Calculated properties

Compound  Space group  System  Functional  Volume [Å³ per atom]  experiment
CuCrS2  #160  under biaxial strain of -2% in the (0001) plane  GGA-PBEsol  15  unstrained CuCrS2 (R3m): volume 16.20 Å³/atom (4 K, diffraction)